Computed values

Crystal & Symmetry & Case & lab value & Functional & Remark & Result \\
\hline
Mg₃HgS₂Te₂ & P3m1 & - & - & PET-OMat-S (machine-learned potential) & - & G_VRH 14.14 GPa; Young's modulus E in the Hill approximation 37.96 GPa; stiffness matrix element C11 61.39 GPa; stiffness matrix element C12 32.98 GPa; stiffness matrix element C13 27.60 GPa; stiffness matrix element C33 61.91 GPa \\
VTaC2 & R-3m & +0.5% biaxial strain in the (0001) plane & - & PET-MAD-S 1.6 (machine-learned potential) & - & volume per atom 10.1 Å³ per atom \\
AlGaAsSb & Pm & - & - & PBE0 & - & calculated minimum direct band gap 1.349 eV \\
Ge₅SnN₈ & I4̄ & - & - & DFT-PBEsol & doubtful & mh* (harmonic average over directions) 1.545 m_e \\
MoW₃S₈ & Pmm2 & -2.4% (010) biaxial strain & - & DFT (LDA) & - & volume per atom 16.3 Å³ per atom \\
ZnCdCaSb₂ & P3m1 & +1% (0001) biaxial strain & - & DFT-PBE & - & volume per atom 28.3 Å³ per atom \\
Ba2CaTi3O9 & Amm2 & +1.5% biaxial strain in the (001) plane & - & rigid-ion Morse (force field) & doubtful & volume per atom 12.6 Å³ per atom \\
GaScB2N4 & Cm & on the lattice of GaAlB2N4 & - & DFT-PBEsol & - & static dielectric constant κ 13.3 \\
GaLiSiO₄ & C2/m & - & GaLiSiO4 (R3): volume 11.64 Å³/atom (diffraction) & PET-MAD-S 1.6+D3(BJ) (machine-learned potential) & - & volume per atom 9.3 Å³ per atom \\
Sn₂SSe & - & nanosheet & - & DFT (LDA) & - & calculated band gap Eg 0.97 eV \\
L12 SiNi₃ & - & using the PtNi₃ cell parameters & - & DFT (LDA) & doubtful & mean density of states in a window of roughly ±0.2 eV centred on EF 0.503 states/eV per atom \\
Sn₂Fe₃La & P6/mmm & - & - & WC & - & mean density of states in a window of roughly ±0.2 eV centred on EF 0.894 states/eV per atom; spin polarisation of the electronic states near the Fermi level -19.17 %; maximum local spin moment 2.291 Bohr magnetons \\
Ga₂B₃P₅ & Imm2 & - & - & DFT-PBEsol & doubtful: the gap is so narrow that the bands may be inverted & electron effective mass m* 0.32 m_e \\
Ni₂FeGe & P4/mmm & +2% (001) biaxial strain & - & DFT-PBEsol & not the ground state & mean density of states in a window of roughly ±0.2 eV centred on EF 0.799 states/eV per atom; average band velocity magnitude at EF 2.096 10⁵ m/s; spin polarisation of the electronic states near the Fermi level -59.43 %; maximum local spin moment 2.141 Bohr magnetons; energy difference ΔE with respect to the unstrained lattice 8.108 meV per atom; mean in-plane normal stress in the tension-positive convention 5.518 GPa \\
RhMn₃N & Pm3̄m & at a pressure of 3 GPa & - & DFT (r2SCAN) & - & volume per atom 10.2 Å³ per atom \\
TaCrP8 & C2 & -1% biaxial strain in the (001) plane & - & DFT-PBEsol & - & volume per atom 15.5 Å³ per atom \\
bismuth telluride & R3̄m & (0001) in-plane biaxial strain of -2.25%, no out-of-plane cell relaxation & unstrained Bi2Te3 (R-3m): smallest direct gap 0.18 eV & DFT (LDA) & - & calculated minimum direct band gap 0.215 eV \\
VPdGe & P4/nmm & - & - & DFT-PBE & - & ΔHf -0.27 eV/atom \\
Co6PtNi & P-6m2 & - & - & PET-OMat-S (machine-learned potential) & - & lowest Γ-point phonon frequency excluding acoustic modes (imaginary reported as negative) 101.8 cm^-1 \\
TiLaNO₂ & Pmma & - & - & DFT-PBEsol & - & volume per atom 12.1 Å³ per atom \\
TaPb₂ScSe₆ & Fm3̄m & - & - & DFT-PBE & - & calculated density 6.827 g cm⁻³; average distance from each atom to its closest neighbor 2.759 Å; lattice constant a 10.27 Å; average Se-site bond length (2 nearest neighbors) 2.568 Å \\
W₂ZrHfP₄ & Pmm2 & - & - & DFT (r2SCAN) & - & calculated band gap Eg 0.00 eV \\
Ni2CN & P4/mmm & - & - & DFT-PBE & - & stiffness matrix element C13 208.1 GPa; stiffness matrix element C33 286.3 GPa; stiffness matrix element C44 60.14 GPa; VRH Poisson's ratio 0.385; polycrystalline longitudinal sound velocity 6.884 km/s; isotropic aggregate VS 2.976 km/s \\
AlGaO₃ & R3̄ & - & - & DFT-PBEsol & - & bulk modulus 230 GPa \\